Simulation summary

PBEsol gives LaGa in C2/c a density of states N(E) averaged over approximately EF ± 0.4 eV of 1.071 states/eV per atom.
PBEsol predicts that P_Al× (site 5 of 6) in GaAl6PAs6 in R3m (42-atom cell, from the pure elements) has an E_form of 2.60 eV.
r²SCAN predicts that a neutral Mg vacancy (4-fold site) in Mg3Si2 in P4/mbm (40-atom cell) has a density of states N(E) averaged over approximately EF ± 0.4 eV of 0.251 states/eV per atom.
BEEF-vdW gives the (11-20) facet of BaRhBiO6 in P312 (5.4 Å film) an E_vac − E_CBM of 5.93 eV.
HSE06 predicts that ScTiN in Pnma has a density of states N(E) averaged over approximately EF ± 0.4 eV of 0.512 states/eV per atom.
HSE06 predicts that the (100) facet of Ta2Ge in Pnma (13.6 Å film) has a theoretical band gap of 0.00 eV. Measurements on bulk Ta2Ge (phase not stated) find a band gap of 0 eV (a metal, no gap).
mBEEF predicts that V_Cd× (site 3 of 5) in Cd5Hg2ZnS8 in Cm (48-atom cell) (remark: doubtful: the moment doesn't fit the electron count, so bands are partly filled on this k-mesh) has a total spin magnetic moment of the cell of 1.033 μB and a largest local magnetic moment (spin contribution) of 0.186 μB.
Stillinger-Weber (force field) gives Cd4SeTe3 in Amm2 a VRH shear modulus G of 21.98 GPa, an E_VRH of 56.73 GPa, a Poisson's ratio (Voigt–Reuss–Hill average) of 0.290, a polycrystalline longitudinal elastic wave velocity vl of 3.566 km/s, a vt (polycrystal) of 1.938 km/s and a Debye temperature derived from elastic moduli of 202.1 K.
HSE06 predicts that the (001) facet of In2ZrCl6 in C2/m (17.2 Å film) has an ionization potential (IP) of 7.17 eV.
PBEsol gives V_Te× (3-fold site) in Zr4InTe8 in R-3m (26-atom cell) a density of states N(E) averaged over approximately EF ± 0.4 eV of 0.500 states/eV per atom.
HSE06 gives the (10-11) facet of Li6UO6 in R-3m (5.2 Å film) a theoretical band gap of 4.15 eV.
r²SCAN-L predicts that Ag substituting for Pt (next to 3 Ca, 4 Pt, 3 Sn and 1 Y) in CaYPt4Sn2 in P-6m2 (1 in 16) has a density of states N(E) averaged over approximately EF ± 0.4 eV of 0.466 states/eV per atom.
r²SCAN predicts that ZrPtGe in Pnma has a cell volume per atom of 17.1 A^3/atom. In the lab, it shows a volume of 16.91 Å³/atom (295 K, diffraction).
r²SCAN+D3(BJ) predicts that LaYMg2Cd4 in P4/mmm has a density of states N(E) averaged over approximately EF ± 0.4 eV of 0.344 states/eV per atom and a ΔH_mix relative to LaYCd6 (P4/mmm) and LaYMg6 (P4/mmm) of -97.86 meV atom⁻¹.
r²SCAN+D3(BJ)+SOC predicts that the (001) facet of LaPdIn2 in Cmcm (14.9 Å film) has an electron work function of 3.94 eV.
r²SCAN predicts that V_Sc× (next to 5 Cl and 1 Ni) in Sc7NiCl12 in R-3 (40-atom cell) has a total spin magnetic moment of the cell of 1 μB and a largest local magnetic moment (spin contribution) of 0.420 μB.
r²SCAN+rVV10 predicts that the (110) facet of Nb2IrPd in P4/mmm (4.0 Å film) has a γ_surf of 2.77 J/m².
PBEsol predicts that Ni5Co2Cu4 in Cm has an average distance from Cu to its 12 nearest neighbors of 2.485 Å and an average distance from Co to its 12 nearest neighbors of 2.471 Å.
PBEsol gives Zn_P in a sheet of AgP2VS6 (1 in 4) (remark: not the ground state; doubtful) an electron work function of 5.66 eV.
PET-OMAD-S (machine-learned potential) gives Ca4AgCuN2 in Amm2 (remark: without LO-TO splitting) a highest phonon wavenumber at q = 0 (without LO–TO splitting) of 459 cm⁻¹.
HSE06 predicts that the (110) surface of MgYAu2 in P4/mmm (9.6 Å film) (remark: doubtful) has a density of states N(E) averaged over approximately EF ± 0.2 eV of 0.418 states/eV per atom.
HSE06 gives the (100) facet of WSi2C3 in Imm2 (6.1 Å film) (remark: doubtful: it includes the strain energy of another functional's geometry) a γ_surf of 2.02 J/m².
HSE06 predicts that the (010) facet of Ga4N2PAs in Cm (3.5 Å film) has an E_vac − E_CBM of 2.80 eV.
LDA predicts that the (110) surface of AuCuSi in F-43m (6.1 Å film) has a density of states N(E) averaged over approximately EF ± 0.2 eV of 0.420 states/eV per atom.
r²SCAN gives PdNi2Ge2 in P1 an a-axis length of 3.667 Å, a b lattice parameter of 5.302 Å and a c of 6.911 Å.
LDA predicts that V_Al× (site 2 of 3) in YGaAl6N8 in P-42m (32-atom cell) (remark: doubtful: the moment doesn't fit the electron count, so bands are partly filled on this k-mesh) has a total spin magnetic moment of the cell of 1.457 μB and a largest local magnetic moment (spin contribution) of 0.202 μB.
r²SCAN gives HfTi2Mo9 in Immm a cell volume per atom of 16.0 A^3/atom.
r²SCAN gives Al_Y× in YScAl2N4 in P2/m (32-atom cell) an avg. 1NN radial relaxation around the defect (+ outward, − inward) of -0.160 Å and a maximum host-atom displacement Δr_max of 0.173 Å.
HSE06 gives S substituting for As (site 1 of 5) in In5GaAs5Sb in Cm (1 in 15) (remark: doubtful) a substitution energy E_sub of 0.43 eV.
r²SCAN predicts that Ta3Ge2 in P4/mbm has a theoretical band gap of 0.00 eV.
BEEF-vdW predicts that the (010) facet of YPtAg in Cmcm (19.0 Å film) has an electron work function of 2.88 eV.
DD-RSH-CAM predicts that Se_Zn in chalcopyrite ZnGeP2 (1 in 8) has a theoretical widest gap in the density of states around EF of 1.440 eV and a theoretical occupied-unoccupied gap of 1.440 eV. As measured, undoped ZnGeP2 (I-42d) has a band gap of 2.0 eV (single crystal, absorption edge and electroreflectance).